Crystal  Method  Near-Fermi-level density of states (DOS, window half-width ≈ 0.4 eV) [states/eV per atom]  DOS spin polarization near E_F [%]  Largest local spin magnetic moment μ_spin [μB]  experimental value
CuAl2-type CrSb₂  r²SCAN  0.575  14.08  2.777  CrSb2 (orthorhombic marcasite, Pnnm): ordered moment 1.9 μB (for Cr, neutron diffraction)